Simulation summary

monoclinic AuInSc2Se4 (P2/m) by PET-MAD-S 1.6 (machine-learned potential) (remark: without LO-TO splitting) -> highest zone-center phonon frequency 291 cm⁻¹
YLu5Ru4Ni2 (I4/mmm), at 1.5 GPa by SevenNet-0 (machine-learned potential) -> volume 18.3 Å³ per atom
monoclinic S4Se6Ti5 (Cm), Cm order with 50% unlike pairs by vdW-DF-C09 (remark: doubtful: it includes the strain energy of another functional's geometry) -> energy relative to the C2/m order with 53% unlike pairs 1.670 meV/atom
trigonal In2Mg2S3Te2 (P-3m1) by vdW-DF-C09 -> mean electron effective mass 0.30 electron masses
CuAlS2 (Fdd2) by DFT-PBEsol -> volume 18.1 Å³ per atom [observed: CuAlS2 (I-42d): volume 18.57 Å³/atom (diffraction)]
TiHf2NbO8 (Cm), +1.2% uniaxial strain along [001] by DFT (r2SCAN) -> volume 13.1 Å³ per atom
MoSe2 (C2/m) by r2SCAN+rVV10 -> density 6.668 g/cm³, mean distance to the nearest neighbour 2.535 Å, lattice constant a 13.89 Å, lattice constant b 3.295 Å, lattice constant c 5.936 Å, β of the conventional cell 111.5 ° [observed: MoSe2 (2H, P63/mmc): density 6.98 g/cm³]
monoclinic Cr7Ga3 (C2/m), +4.5% uniaxial strain along [010] by DFT (r2SCAN) (remark: doubtful) -> net magnetic moment 0.29 μB per atom
hexagonal GeHfO6Sc2 (P-6m2), on the lattice of CdSc2HfO6 by DFT-PBEsol -> density of states within about 0.2 eV of the Fermi level 0.131 states/eV per atom
tetragonal Al2CuNiRu2 (P4mm), +0.5% uniaxial strain along [100] by DFT-PBEsol -> volume 12.5 Å³ per atom
orthorhombic HfMoSi4Zr2 (Pmmm) by PBEsol+DMFT -> largest lasting moment of a d shell in the paramagnet 0.193 μB, largest instantaneous moment of a d shell 1.744 μB, mass enhancement of the quasiparticles 1.060
hexagonal Ni5Pt (P-62m) by SevenNet-0 (machine-learned potential) -> bulk modulus 221 GPa
trigonal BeMgSe6Zn4 (P3m1) by DFT (LDA) (remark: doubtful: it includes the strain energy of another functional's geometry) -> formation energy -0.75 eV per atom
tetragonal CCu3S4 (I-42m), -0.5% uniaxial strain along [001] by r2SCAN+D3(BJ)-ATM -> energy relative to the unstrained cell 0.078 meV/atom, uniaxial stress, positive in tension -0.381 GPa
orthorhombic Al4CoIrRh (Amm2), -2% biaxial strain in the (001) plane by DFT (LDA) -> density of states within about 0.2 eV of the Fermi level 0.395 states/eV per atom
orthorhombic BaCaPb (Pnma), at 3 GPa by DFT-PBEsol -> volume 34.4 Å³ per atom
monoclinic Pt3S3Se2Te (Cm), -1.6% biaxial strain in the (001) plane by PET-OMat-S (machine-learned potential) (remark: doubtful: it relaxed to a cell whose proportions differ from the given one's by over 8%) -> volume 21.9 Å³ per atom
Pt2Zn4InSi (P-6m2) by DFT (r2SCAN) -> formation energy -0.29 eV per atom
orthorhombic Hg3S4Zn (Amm2) by SOGGA11 -> shear modulus (Hill average) 20.45 GPa, Young's modulus (Hill average) 52.99 GPa, Poisson's ratio (Hill average) 0.295, longitudinal speed of sound in a polycrystal 3.376 km/s, transverse speed of sound in a polycrystal 1.819 km/s
trigonal Br6MgMn (P312) by PBEsol+DMFT -> largest lasting moment of a d shell in the paramagnet 3.339 μB, largest instantaneous moment of a d shell 3.545 μB
CrFeB4 (P6/mmm) by hybrid DFT (HSE06) (remark: doubtful: it relaxed to a cell whose proportions differ from the given one's by over 8%) -> net magnetic moment 0.97 μB per atom
monoclinic Cd6S2Se3Te (Pm), +0.8% uniaxial strain along [001] by DFT-PBEsol -> calculated smallest direct gap 0.284 eV
orthorhombic Cu3NiRu5 (Imm2), +1% biaxial strain in the (001) plane, other dimensions held by MACE-MPA-0 (machine-learned potential) -> energy relative to the unstrained cell 4.130 meV/atom, mean in-plane stress, positive in tension 4.934 GPa
monoclinic Cl2SSb2SeZn (Cm) by DFT-PBEsol -> mean electron effective mass 0.29 electron masses